Simulation summary

Within an optimally tuned hybrid with spin-orbit coupling, ScIn2GaCl6 (Fm-3m) is found to have a calculated bandgap energy of 3.7 eV. NaPaXe2Br6 (Fm-3m) was studied in DD-r2SCANH with spin-orbit coupling, where its calculated bandgap energy equals 4.7 eV. FeLi4Sb2 (P4122, tetragonal) was studied in DFT (r2SCAN), where its calculated bandgap energy equals 0.7 eV. AuNa (Cmcm, orthorhombic) was studied in DFT (r2SCAN), where its calculated bandgap energy equals 0.0 eV. Within HSE06+D3, F6H3N (P1, triclinic) is found to have a calculated bandgap energy of 8.7 eV. Cs3Li2GeAs3 (P-62m) was studied in hybrid DFT (HSE06), where its calculated bandgap energy equals 1.6 eV. Within DFT (r2SCAN), H4Hf3Ni (P4/mmm, tetragonal) is found to have a calculated bandgap energy of 0.0 eV. Within hybrid DFT (HSE06), TlBr3 (R-3m) is found to have a calculated bandgap energy of 2.3 eV. ClNZr (R-3m, rhombohedral) was studied in hybrid DFT (HSE06), where its calculated bandgap energy equals 2.7 eV. In the lab, ClNZr (R-3m) shows a band gap of 3.0 eV. CsSnCl3 (R3m) was studied in DD-r2SCANH with spin-orbit coupling, where its calculated bandgap energy equals 2.0 eV. In the lab, CsSnCl3 (cubic perovskite, Pm-3m) shows a band gap of 2.83 eV (powder, 300 K, UV-visible diffuse reflectance). Within HSE06+D3, CK2N2 (C2/m, monoclinic) is found to have a calculated bandgap energy of 4.8 eV. Within r2SCAN+rVV10, KNaBeI4 (Pnma) is found to have a calculated bandgap energy of 4.7 eV. Within GW (G₀W₀@r2SCAN), Bi3O2SCl3 (P4mm) (start: r²SCAN) is found to have a calculated bandgap energy of 1.8 eV. Within HSE06 with spin-orbit coupling, AuNaTe (Cmcm, orthorhombic) is found to have a calculated bandgap energy of 1.9 eV. Tl2SrSe2 (R-3m) was studied in DD-r2SCANH with spin-orbit coupling, where its calculated bandgap energy equals 2.0 eV. AlF6Tl3 (I4/mmm, tetragonal) was studied in hybrid DFT (HSE06), where its calculated bandgap energy equals 4.2 eV.